Calculations on Cr3Co7 in C2/m with MACE-MPA-0 (machine-learned potential) yield a shear modulus (Hill average) of 116.1 GPa, a Young's modulus (Hill average) of 291.9 GPa, a Poisson's ratio (Hill average) of 0.258, a longitudinal speed of sound in a polycrystal of 6.391 km/s, a transverse speed of sound in a polycrystal of 3.653 km/s and an elastic Debye temperature of 545.8 K.

Calculations on monoclinic cobalt digermanide in C2/m (under biaxial strain of +2% in the (001) plane) with r2SCAN yield a lattice constant a of 8.483 Å, a lattice constant b of 3.464 Å, a lattice constant c of 6.943 Å, a density of 7.757 g/cm³, a mean distance to the nearest neighbour of 2.417 Å and a shortest distance from Co to its first shell of neighbours of 2.380 Å. Experimentally, unstrained CoGe2 (face-centered orthorhombic) has a density of 7.5 g/cm³.

Calculations on TiNb3S4Se4 in P3m1 with PBEsol+DMFT yield a largest lasting moment of a d shell in the paramagnet of 0.281 μB, a largest instantaneous moment of a d shell of 1.703 μB and a mass enhancement of the quasiparticles of 1.185.

Calculations on monoclinic RbGdSeS in P2/m with r2SCAN yield a volume of 29.8 Å³/atom.

With LDA, we obtain for CrB2 in R-3m a volume of 7.5 Å³/atom. When CrB2 (P6/mmm) is measured, the volume is 7.82 Å³/atom (diffraction).

Calculations on RbInS2 in R-3m with r²SCANh yield a theoretical band gap of 2.98 eV.

With HSE06, we obtain for cubic InNiF3 in Pm-3m a density of 5.517 g/cm³, a mean distance to the nearest neighbour of 2.225 Å, a lattice constant a of 4.109 Å and a mean distance from the In site to its 12 nearest neighbours of 2.905 Å.

Calculations on rhombohedral PAt3 in R-3 (in the AsAt3 lattice) with rev-vdW-DF2 yield an elastic constant C33 of 11.52 GPa, an elastic constant C44 of 7.40 GPa and a Poisson's ratio (Hill average) of 0.073.

With PBEsol, we obtain for tetragonal Ca2Ir4ZnGe3 in P-4m2 a volume of 17.6 Å³/atom.

Calculations on Bi2CN2O2 in P63/mmc with SCAN yield a volume of 15.6 Å³/atom.

With PBEsol, we obtain for Pb2HgS2Te in Cm (remark: doubtful) a static dielectric constant of 41.4.

Calculations on VPt2SSe5 in P3m1 (spins ferromagnetic) with rVV10 yield a volume of 21.3 Å³/atom.